Computed values

DFT-PBE gives rhombohedral Sc2O3 [R-3c] a volume per atom of 11.9 Å^3/atom. Experimentally, Sc2O3 (Ia-3) has a volume of 11.89 Å³/atom (296 K, diffraction). DFT-PBE gives monoclinic ordered Zr0.5Ti0.5GeSi [C2] a volume per atom of 16.5 Å^3/atom.